DFT results

rhombohedral Si2C3 (R3m, #160) / GFN1-xTB (tight binding) (remark: doubtful: it relaxed to a cell whose proportions differ from the given one's by over 8%) / density of states within about 0.2 eV of the Fermi level 0.122 states/eV per atom
trigonal HgHfCO (P3m1, #156) / HSE06@PBE / theoretical band gap 0.96 eV
Al2PBi (P3m1) / optB88-vdW (remark: doubtful: it includes the strain energy of another functional's geometry) / energy of formation -0.25 eV/atom
3R-WS2 (R3m, #160), uniaxial strain ∥ [11-20]: -0.8% / PBE+D3(BJ) (remark: without LO-TO splitting) / top optical phonon 433 cm-1; vs measured: WS2 (P63/mmc): highest zone-centre phonon 438 cm⁻¹ (at 300 K, by infrared reflectance, on a pressed pellet)
tetragonal Ga2InN3 (I4/mmm, #139) / PET-OMAD-S (machine-learned potential) / volume 10.6 Å³/atom
MnTe (Cmcm) / HSE06 / largest spin moment on one atom 4.297 μB; vs measured: MnTe (NiAs type, P63/mmc): ordered moment 5 μB (for Mn)
trigonal Ce2ZrO6 (P-3m1, #164) / BLYP+U (remark: doubtful) / mean electron mass 4.48 m_e
cubic perovskite PbSnO3 (Pm-3m) / CHGNet 0.3.0 (machine-learned potential) / volume 14.1 Å³/atom; vs measured: PbSnO3 (Fd-3m): volume 15.39 Å³/atom (diffraction)